According to DFT-LDA, GaTaAs2Br2 [#6] (remark: doubtful: it includes the strain energy of another functional's geometry) has a ΔHf of -0.56 eV per atom.
Experiment gives unstrained SiC (24-layer polytype, R3m) a volume of 10.37 Å³/atom (diffraction). At the GGA-PBEsol level, 4H-carborundum (-1.5% isotropic strain within the (10-10) plane) shows a volume per atom of 10.1 Å^3/atom.
According to HSEsol, WMoSi4 [P2] (+4.5% uniaxial strain along [100]) (remark: doubtful: the step to a band edge, which was taken from another method's bands, may not hold here) has a computed min. direct gap of 0.866 eV.
According to GGA-PBE, MnFe2Ni3 [#47] (-3.6% isotropic strain within the (100) plane) has a net spin moment of 1.29 μ_B/atom.
Experiment gives GaAs0.75Sb0.25 (alloy, F-43m) a band gap of 1.08 eV (film, 300 K, photoemission). At the HSE level, ordered GaAs0.75Sb0.25 [#160] (-2.4% isotropic strain within the (0001) plane) shows a computed min. direct gap of 0.504 eV.
At the PBE+D3(BJ) level, Al4TeSe2S [#160] shows a volume per atom of 25.1 Å^3/atom.
According to GGA-PBEsol, NaYbS2 [R-3m] (+2% uniaxial strain along [0001], other dimensions held) (remark: 4f levels left out) has a computed min. direct gap of 3.094 eV.
At the SCAN level, SrAg4Sb2 [#166] (at the lattice parameters of SrAg4Bi2) shows a computed energy band gap of 0.00 eV.
At the PBE+U level, NaPVO4 [#15] shows a largest single-site spin moment (m_max) of 2.690 μB.
At the rev-vdW-DF2 level, NbWTe4 [P-6m2] (-0.5% uniaxial strain along [1-100]) shows an a-axis lattice constant of 3.588 Å, a c-axis length of 13.91 Å, a ρ_calc of 8.401 g/cm³, a nearest-neighbor distance averaged over all atoms of 2.767 Å, a minimum distance from Nb to its nearest neighbors of 2.790 Å and a maximum distance from Nb to its first-shell neighbors of 2.793 Å.
At the GGA-PBE level, TiAgAl2 [#123] (at 4.5 gigapascals) shows a D(E) averaged from about 0.2 eV below to about 0.2 eV above EF of 0.480 states/eV per atom and an average Fermi velocity of 4.570 10⁵ m/s.
At the GGA-PBE level, WZrN2 [#51] shows a D(E) averaged from about 0.2 eV below to about 0.2 eV above EF of 0.305 states/eV per atom.
At the GGA-PBE level, ordered In0.8Ga0.2P [#160] shows a ΔHf of -0.26 eV per atom.
According to GGA-PBE, KSbSe2 [#13] (-3% isotropic strain within the (100) plane) has a lowest optical phonon frequency at Γ (imaginary shown as negative) of 25.04 1/cm.
At the WC level, Ba2LaCu2InO7 [Pmm2] (remark: doubtful: it includes the strain energy of another functional's geometry) shows a ΔHf of -2.00 eV per atom.
According to r2SCAN+rVV10, Sc2Ge2Te5 [#164] (-1% isotropic strain within the (11-20) plane) has a volume per atom of 28.2 Å^3/atom.
As measured, PbHfO3 (Pbam) has a volume of 13.97 Å³/atom (diffraction). According to GGA-PBE, PbHfO3 (lead hafnium oxide) [#99] has a volume per atom of 14.4 Å^3/atom.
According to GGA-PBE, brownmillerite-type Sr2Fe2O5 [#46] (spins antiparallel between neighbouring (100) planes) (remark: doubtful) has a D(E) averaged from about 0.4 eV below to about 0.4 eV above EF of 0.269 states/eV per atom, a spin polarization P close to the Fermi level of 17.01 % and an energy relative to the ferromagnetically initialized state of -118.6 meV per Fe atom.
Measurements on Se (P3121) find a band gap of 1.75 eV (300 K). At the GGA-PBE level, Se [P3121] (remark: doubtful: it relaxed to a cell whose proportions differ from the given one's by over 8%) shows a computed energy band gap of 0.88 eV.
According to MACE-MPA-0 (machine-learned potential), TaWRu2 [#47] (remark: without LO-TO splitting) has an ω_max(Γ) of 182 1/cm.
In experiments on CsBr (Pm-3m), the electronic permittivity is 2.78 and the refractive index is 1.667 (at 5000 nm). According to GGA-PBEsol, rock-salt CsBr [Fm-3m] has an average ε∞ of 2.659, a direction-averaged n(0) of 1.631 and a double refraction (ne − no) of 0.000.
According to PBE+U, Ca2CdCr3O9 [#11] has a largest single-site spin moment (m_max) of 2.330 μB.
At the GGA-PBEsol level, ordered Ta1.5Nb0.5O5 [#38] (-1.2% isotropic strain within the (001) plane) shows an energy difference ΔE with respect to the unstrained lattice of 2.772 meV per atom and an average in-plane stress (tensile positive) of -2.001 GPa.
According to GGA-PBE, IrRh2 [#164] (-2.4% isotropic strain within the (0001) plane) has an a-axis lattice constant of 2.654 Å, a c-axis length of 6.758 Å, a ρ_calc of 16.04 g/cm³, a nearest-neighbor distance averaged over all atoms of 2.654 Å, a minimum distance from Ir to its nearest neighbors of 2.654 Å and a maximum distance from Ir to its first-shell neighbors of 2.719 Å.